* LaRuGe (P4/nmm): r2SCAN meta-GGA ρ (I ∥ a) at 300 K 79 micro-ohm cm, resistivity parallel to c at 300 K 54 micro-ohm cm
* molybdenum mononitride (No. 194): r2SCAN meta-GGA ρ (I ∥ a) at 300 K 14 micro-ohm cm, resistivity parallel to c at 300 K 58 micro-ohm cm
* HfTaN (No. 129): r2SCAN meta-GGA ρ (I ∥ a) at 300 K 25 micro-ohm cm, resistivity parallel to c at 300 K 32 micro-ohm cm
* Hf2Al (I4/mcm): r2SCAN meta-GGA ρ (I ∥ a) at 300 K 66 micro-ohm cm, resistivity parallel to c at 300 K 30 micro-ohm cm
* Ti2InC MAX phase: r2SCAN meta-GGA ρ (I ∥ a) at 300 K 8.7 micro-ohm cm, resistivity parallel to c at 300 K 42 micro-ohm cm [experiment: resistivity 20 μΩ cm (polycrystal, 295 K), resistivity 20 μΩ cm (300 K)]
* V3AlC2 (No. 194): r2SCAN meta-GGA ρ (I ∥ a) at 300 K 18 micro-ohm cm, resistivity parallel to c at 300 K 57 micro-ohm cm
* YPdZn (No. 62): r2SCAN meta-GGA ρ (I ∥ a) at 300 K 26 micro-ohm cm, 300 K resistivity in the b direction 18 micro-ohm cm, resistivity parallel to c at 300 K 64 micro-ohm cm
* Ni9Ge2S2 (No. 119): r2SCAN meta-GGA ρ (I ∥ a) at 300 K 42 micro-ohm cm, resistivity parallel to c at 300 K 180 micro-ohm cm
* LaCuSi (No. 194): r2SCAN meta-GGA ρ (I ∥ a) at 300 K 37 micro-ohm cm, resistivity parallel to c at 300 K 140 micro-ohm cm
* Co3SnGe2 (No. 191): PBEsol + SOC ρ (I ∥ a) at 300 K 54 micro-ohm cm, resistivity parallel to c at 300 K 3.4 micro-ohm cm
* ScO (Pmmn): r2SCAN meta-GGA ρ (I ∥ a) at 300 K 25 micro-ohm cm, 300 K resistivity in the b direction 95 micro-ohm cm, resistivity parallel to c at 300 K 44 micro-ohm cm
* SrAu2Ga2 (P4/nmm): r2SCAN meta-GGA ρ (I ∥ a) at 300 K 23 micro-ohm cm, resistivity parallel to c at 300 K 55 micro-ohm cm
* NiAs-type nickel bismuthide: PBEsol + SOC ρ (I ∥ a) at 300 K 12 micro-ohm cm, resistivity parallel to c at 300 K 16 micro-ohm cm
* Ta5Se2 (I4/mmm): r2SCAN meta-GGA ρ (I ∥ a) at 300 K 42 micro-ohm cm, resistivity parallel to c at 300 K 340 micro-ohm cm
* Hf2V3Ir (R-3m): PBEsol + SOC ρ (I ∥ a) at 300 K 25 micro-ohm cm, resistivity parallel to c at 300 K 21 micro-ohm cm
* V4GaC3 (No. 194): r2SCAN meta-GGA ρ (I ∥ a) at 300 K 25 micro-ohm cm, resistivity parallel to c at 300 K 95 micro-ohm cm
* CsGa7 (No. 166): r2SCAN meta-GGA ρ (I ∥ a) at 300 K 70 micro-ohm cm, resistivity parallel to c at 300 K 740 micro-ohm cm
* SrZr4Se8 (No. 166): r2SCAN meta-GGA ρ (I ∥ a) at 300 K 77 micro-ohm cm, resistivity parallel to c at 300 K 760 micro-ohm cm
* Ti5Si3O (No. 193): r2SCAN meta-GGA ρ (I ∥ a) at 300 K 79 micro-ohm cm, resistivity parallel to c at 300 K 29 micro-ohm cm
* ThNi2H2 (P6/mmm): PBEsol + SOC ρ (I ∥ a) at 300 K 23 micro-ohm cm, resistivity parallel to c at 300 K 11 micro-ohm cm
* ordered LaCuGe0.5Si0.5 (No. 187): r2SCAN meta-GGA ρ (I ∥ a) at 300 K 42 micro-ohm cm, resistivity parallel to c at 300 K 200 micro-ohm cm
* ZrAuGa (P-6m2): r2SCAN meta-GGA ρ (I ∥ a) at 300 K 45 micro-ohm cm, resistivity parallel to c at 300 K 95 micro-ohm cm
* ordered ZrSb0.5As0.25P0.25 (No. 164): PBEsol + SOC ρ (I ∥ a) at 300 K 33 micro-ohm cm, resistivity parallel to c at 300 K 50 micro-ohm cm
* D022 TaNi3 (I4/mmm): PBEsol + SOC ρ (I ∥ a) at 300 K 8.7 micro-ohm cm, resistivity parallel to c at 300 K 13 micro-ohm cm
* PrRuGe (No. 129): r2SCAN meta-GGA ρ (I ∥ a) at 300 K 67 micro-ohm cm, resistivity parallel to c at 300 K 52 micro-ohm cm
* CrB-type NdPt: r2SCAN meta-GGA ρ (I ∥ a) at 300 K 14 micro-ohm cm, 300 K resistivity in the b direction 24 micro-ohm cm, resistivity parallel to c at 300 K 11 micro-ohm cm
* CaMgGa (No. 189): r2SCAN meta-GGA ρ (I ∥ a) at 300 K 39 micro-ohm cm, resistivity parallel to c at 300 K 17 micro-ohm cm
* Rh7Zn5B3 (Pmma): DFT (PBEsol) ρ (I ∥ a) at 300 K 19 micro-ohm cm, 300 K resistivity in the b direction 8.2 micro-ohm cm, resistivity parallel to c at 300 K 45 micro-ohm cm
* Nb2AuSn (No. 139): r2SCAN meta-GGA ρ (I ∥ a) at 300 K 10 micro-ohm cm, resistivity parallel to c at 300 K 25 micro-ohm cm
* ZrZn2Ge2 (Cmcm): r2SCAN meta-GGA ρ (I ∥ a) at 300 K 28 micro-ohm cm, 300 K resistivity in the b direction 65 micro-ohm cm, resistivity parallel to c at 300 K 28 micro-ohm cm
* ZrP2 (Pnma): r2SCAN meta-GGA ρ (I ∥ a) at 300 K 31 micro-ohm cm, 300 K resistivity in the b direction 34 micro-ohm cm, resistivity parallel to c at 300 K 81 micro-ohm cm
* SrIr2Ge2 (I4/mmm): PBEsol + SOC ρ (I ∥ a) at 300 K 26 micro-ohm cm, resistivity parallel to c at 300 K 13 micro-ohm cm